Calculated properties

Mn-Fe-Pt-Ni compound MnFePt4Ni4 (space group P2/m) by PBEsol+DMFT (remark: not the ground state) → calculated band gap 0.00 eV
Sr3Ti2ZrO9 (space group P-3m1), -2.4% biaxial strain in the (0001) plane by HSE03 → calculated band gap 3.43 eV
NaGaO2 (space group R-3m), +3% biaxial strain in the (0001) plane by r²SCAN → calculated band gap 3.59 eV
Sn3TeSe5 (space group R3) by DD-r2SCANH → calculated band gap 1.00 eV
ZrPtGe (space group F-43m), -1.5% biaxial strain in the (001) plane by DD-r2SCANH → calculated band gap 1.53 eV
In2Al4N3As3 (space group P3m1) by HISS → calculated band gap 0.00 eV
yttrium zirconium nitride (Y3Zr2N4) (space group P-3m1) by HSE → calculated band gap 0.00 eV
tin germanide (SnGe) (space group P-3m1), under biaxial strain of +1.6% in the (0001) plane by WC+SOC → calculated band gap 0.00 eV
MgSrNF (space group R3m) by HSE → calculated band gap 2.40 eV
barium manganese tin germanide (Ba4Mn4Sn3Ge) (space group I4mm) by GGA-PBEsol (remark: not the ground state) → calculated band gap 0.00 eV
Cr-Rh compound CrRh (space group Pmma) by HSE → calculated band gap 0.00 eV
strontium hafnium zirconium oxide (Sr2HfZr2O8) (space group C2/m) by DD-r2SCANH → calculated band gap 7.09 eV
LaCuSnS3 (space group P21/m), +2% biaxial strain in the (001) plane, other dimensions held by AM05 → calculated band gap 1.26 eV
titanium nitride (Ti6N) (space group P-31m), under biaxial strain of +1.5% in the (0001) plane by HSE → calculated band gap 0.00 eV
Ag2CdSnTe4 (space group I-42m) by HSE12 → calculated band gap 0.90 eV
V3Cr2W7 (space group Immm), +3.6% biaxial strain in the (100) plane, other dimensions held by r2SCAN+SOC → calculated band gap 0.00 eV
radium strontium sulfide (RaSr2S3) (space group P-3m1) by OFR2 → calculated band gap 2.44 eV
N2Se3O2 (space group C2/c) by r2SCAN+D3(BJ) → calculated band gap 0.64 eV
SrCaAsCl (space group R3m) by AM05 → calculated band gap 1.42 eV
Hf-Pd-Ag-Al compound HfPdAgAl (space group F-43m), under 5 GPa by HISS+SOC → calculated band gap 0.00 eV
Tl2HSCl (space group P4mm) by HSE → calculated band gap 2.10 eV
Ti2CuNi3Al2 (space group P-4m2) by GGA-PBEsol → calculated band gap 0.00 eV
Ba-Ca-Bi compound BaCa2Bi2 (space group P-3m1) by GGA-PBEsol → calculated band gap 1.04 eV
La2Se2HF (space group P-6m2) by GGA-PBEsol → calculated band gap 1.63 eV
Sb2SSeTe (space group P21/m) by HSE06+D3(BJ) → calculated band gap 0.21 eV
CsRbLi3I5 (space group Cm) by HSE → calculated band gap 5.10 eV
Mg-Co compound MgCo5 (space group P-62m) by HSE → calculated band gap 0.00 eV
BiSeBr (space group P21/m) by HSE06+D3 → calculated band gap 1.84 eV; vs experiment: BiSeBr (Pnma): optical gap = 1.5 eV (light polarised E parallel to c)
LiSr2AgO4 (space group P4/mmm) by AM05 → calculated band gap 0.76 eV
CaO2 (space group Cmcm), on the lattice of SrO2 by HSE → calculated band gap 4.15 eV
Ga4AlBN6 (space group R3), under 6 GPa by HSE → calculated band gap 4.30 eV
molybdenum oxide (MoO3) (space group P4/ncc) by HLE17 → calculated band gap 0.39 eV; vs experiment: MoO3 (orthorhombic alpha-MoO3, Pnma): band gap = 3.2 eV